Simulation summary

cubic AgCu₂Sn (F4̄3m, cubic), pressurized to 4 GPa by PW91 => theoretical bandgap 0.00 eV
hexagonal diamond Si (P6₃/mmc, hexagonal) by HSE06 hybrid DFT => theoretical bandgap 1.00 eV; vs experimental value: band gap = 1.2 eV (4-layer polytype, optical transmission)